{"compound": "Mg2Ni2Si3", "space_group": "C2/m, No. 12", "system": "external pressure of 8 GPa", "method": "SCAN", "density of electronic states g(E) within roughly 0.2 eV on either side of the Fermi level [states/eV per atom]": 0.268}
{"compound": "Cr2NZn", "space_group": "P63/mmc, No. 194", "method": "LAK", "density of electronic states g(E) within roughly 0.2 eV on either side of the Fermi level [states/eV per atom]": 0.685}
{"compound": "Cl8I3Sb", "space_group": "P-1, No. 2", "observed": "a = 7.09 Å (single crystal, single-crystal X-ray diffraction, on the paper's own axes)", "method": "r²SCAN+D3(BJ)", "lattice parameter a [Å]": 7.049, "lattice parameter b [Å]": 7.056, "unit-cell edge length c [Å]": 7.697, "crystallographic density D_x [g/cm^3]": 3.470, "avg. NN distance r_NN [Å]": 2.423, "shortest I nearest-neighbour distance [Å]": 2.357}
{"compound": "AgF4Y", "space_group": "P4/mmm, No. 123", "method": "TASK", "strong-absorption onset (α = 10 μm⁻¹) [eV]": 8.120, "spectral reflectance at 589 nm [%]": 3.683, "n(589 nm)": 1.475, "extinction coefficient k at 589 nm": 0.000, "n(193 nm)": 1.603, "extinction coefficient k at 193 nm": 0.025}
{"compound": "C6H11Cl3O2", "space_group": "P21/c, No. 14", "system": "external pressure of 4 GPa", "observed": "C6H11Cl3O2 (P21/c) at ambient pressure: volume 10.45 Å³/atom (223 K, diffraction)", "method": "r²SCAN+D4", "volume per atom [Å³/atom]": 8.5}
{"compound": "Ca4SnTe5", "space_group": "I4/mmm, No. 139", "system": "external pressure of 6 GPa", "method": "HSE06", "calculated energy band gap [eV]": 0.72}
{"compound": "IrO12Y6", "space_group": "R-3, No. 148", "system": "+1.5% strain applied along the [0001] axis", "method": "r2SCAN", "remark": "doubtful", "electron band mass [m_0]": 2.33}
{"compound": "CrTi5", "space_group": "Cmmm, No. 65", "system": "+3% shear deformation between [001] and [010]", "method": "r2SCAN", "density of electronic states g(E) within roughly 0.2 eV on either side of the Fermi level [states/eV per atom]": 1.123, "E_strained − E_unstrained [meV per atom]": 2.158, "σ_shear [GPa]": 1.420}
{"compound": "AgTe4V2", "space_group": "P3m1, No. 156", "method": "rev-vdW-DF2", "formation enthalpy [eV/atom]": -0.19}
{"compound": "ordered InTe0.25S0.75", "space_group": "P21, No. 4", "method": "PBEsol", "remark": "doubtful: it relaxed to a cell whose proportions differ from the given one's by over 8%", "volume per atom [Å³/atom]": 25.2}
{"compound": "Cs2I5Sc", "space_group": "P4/mmm, No. 123", "method": "PBEsol", "lowest optical phonon frequency at Γ (imaginary shown as negative) [1/cm]": 20.95, "relative permittivity ε_r (electronic contribution, averaged over directions)": 3.782, "directionally averaged long-wavelength refractive index": 1.945}
{"compound": "C4S6", "space_group": "P21/c, No. 14", "method": "r²SCAN+D3(BJ)", "remark": "doubtful: it includes the strain energy of another functional's geometry", "formation enthalpy [eV/atom]": 0.22}
{"compound": "Ag2Au7In2", "space_group": "C2/m, No. 12", "system": "-0.5% strain applied along the [001] axis", "method": "PBEsol", "volume per atom [Å³/atom]": 18.7}
{"compound": "LaScSe3", "space_group": "P21/m, No. 11", "method": "HSE06", "polycrystalline shear wave velocity [km/s]": 2.087, "θ_D^el [K]": 230.4}
{"compound": "CCaRu", "space_group": "P4/nmm, No. 129", "system": "external pressure of 4.5 GPa", "method": "r²SCAN+SOC", "volume per atom [Å³/atom]": 17.6}
{"compound": "Mn2NbTe6", "space_group": "C2/m, No. 12", "method": "HSE06", "calculated energy band gap [eV]": 0.00}